Calculated properties

wurtzite ZnSe [P63mc] was studied in Stillinger-Weber (force field), where its arithmetic mean of the Voigt and Reuss shear moduli equals 27.08 GPa, its isotropic Young's modulus in the Voigt–Reuss–Hill (VRH) scheme equals 71.02 GPa, its C11 equals 100.5 GPa, its C12 equals 45.30 GPa, its C13 equals 42.39 GPa and its C33 equals 103.2 GPa. As measured, ZnSe (F-43m) has a shear modulus of 29.1 GPa and a Young's modulus of 69.6 GPa.
GeSi₂C₃ [P3m1] (cell parameters taken from PbSi₂C₃) was studied in DFT-PBEsol, where its arithmetic mean of the Voigt and Reuss shear moduli equals 137.3 GPa, its isotropic Young's modulus in the Voigt–Reuss–Hill (VRH) scheme equals 286.0 GPa, its C11 equals 310.7 GPa, its C12 equals 19.34 GPa and its C13 equals -5.21 GPa.
NbC [P6̄m2] (cell parameters taken from NbN) was studied in PET-OMAD-S (machine-learned potential), where its arithmetic mean of the Voigt and Reuss shear moduli equals 132.8 GPa, its isotropic Young's modulus in the Voigt–Reuss–Hill (VRH) scheme equals 351.9 GPa, its C11 equals 515.1 GPa, its C12 equals 224.7 GPa, its C13 equals 214.9 GPa and its C33 equals 705.4 GPa. When unstrained NbC (B1, Fm-3m) is measured, the shear modulus is 188 GPa (300 K). When unstrained NbC (Fm-3m) is measured, the Young's modulus is 580 GPa.
BaCaTi₂O₆ [P4mm] was studied in rigid-ion Morse (force field) (remark: doubtful: it relaxed to a cell whose proportions differ from the given one's by over 8%), where its arithmetic mean of the Voigt and Reuss shear moduli equals 86.89 GPa, its isotropic Young's modulus in the Voigt–Reuss–Hill (VRH) scheme equals 222.5 GPa, its C11 equals 316.4 GPa, its C12 equals 62.16 GPa, its C13 equals 126.7 GPa and its C33 equals 254.1 GPa.